DFT results

Calculations on PdCu2Al3 in P4/mmm, #123 (-0.8% biaxial strain in the (001) plane) with r2SCAN meta-GGA yield an atomic volume of 13 Å^3/atom. Calculations on HfCuCd in P-62m, #189 with GGA-PBEsol yield an atomic volume of 17 Å^3/atom. With rev-vdW-DF2, we obtain for W2Re3S6Se4 in Cm an atomic volume of 19 Å^3/atom. Calculations on W5Se2 in I4/mmm, #139 with optPBE-vdW yield an atomic volume of 18 Å^3/atom. With GGA-PBEsol, we obtain for MoRu3Ni2 in Amm2 (+1% uniaxial strain along [100]) an atomic volume of 13 Å^3/atom. Calculations on B1 titanium monoxide with r2SCAN meta-GGA yield an atomic volume of 10 Å^3/atom. Experimentally, TiO (Fm-3m) has a volume of 9.11 Å³/atom (diffraction). With WC, we obtain for Pd7Au in Fm-3m an atomic volume of 15 Å^3/atom. With PET-MAD-S 1.6 (machine-learned potential), we obtain for coesite (silica) (+1.6% biaxial strain in the (010) plane) an atomic volume of 12 Å^3/atom. In experiments on unstrained SiO2 (C2/c), the volume is 11.45 Å³/atom (diffraction). Calculations on CuAg5As2S8 in C2, #5 (at 1.5 GPa) with SevenNet-0 (machine-learned potential) yield an atomic volume of 22 Å^3/atom. Calculations on TaRu3 in I4/mmm, #139 with GGA-PBEsol yield an atomic volume of 14 Å^3/atom. Calculations on Rb2Cu2STe in Amm2 (-1.5% uniaxial strain along [010]) with r2SCAN meta-GGA yield an atomic volume of 34 Å^3/atom. With HSE06 hybrid DFT, we obtain for ZrCoGe in Pnma, #62 (+0.5% biaxial strain in the (001) plane) an atomic volume of 15 Å^3/atom. Calculations on Gd3RuO7 in Cmcm, #63 (-1.5% biaxial strain in the (010) plane) with PET-OMat-S (machine-learned potential) yield an atomic volume of 13 Å^3/atom. In experiments on unstrained Gd3RuO7 (Cmcm), the volume is 13.11 Å³/atom (diffraction). Calculations on FePt3Mg2 in P4/mmm, #123 with HSE12s yield an atomic volume of 15 Å^3/atom. With r²SCAN+rVV10, we obtain for Fe3MnNi12 in P4/mmm an atomic volume of 11 Å^3/atom. With r²SCAN+D3(BJ), we obtain for Zr2TiSe3Te3 in P3m1 (at 4.5 GPa) an atomic volume of 24 Å^3/atom. Calculations on ZnAs2Te in R3m (-0.5% biaxial strain in the (0001) plane) with DFT-LDA yield an atomic volume of 24 Å^3/atom. Calculations on Ag2In2GaSn3 in C222, #21 with GGA-PBEsol yield an atomic volume of 22 Å^3/atom. With r²SCAN+D3(BJ), we obtain for C4Br4S3 in P-1 (at 2 GPa) an atomic volume of 20 Å^3/atom. Calculations on WMnFeZn in F-43m, #216 with OFR2 yield an atomic volume of 12 Å^3/atom. Calculations on CdHg3MgTe5 in R3m, #160 (at 4.5 GPa) with r2SCAN meta-GGA yield an atomic volume of 32 Å^3/atom. With EAM (force field), we obtain for Ti4W5 in I4/mmm, #139 (+3.6% uniaxial strain along [100]) an atomic volume of 17 Å^3/atom. With MS1, we obtain for YLuN2 in P-3m1 (at 12 GPa) (remark: doubtful: the cell isn't fully relaxed) an atomic volume of 13 Å^3/atom. With LAK, we obtain for Pd2PtHg2O8 in C2/m, #12 an atomic volume of 14 Å^3/atom.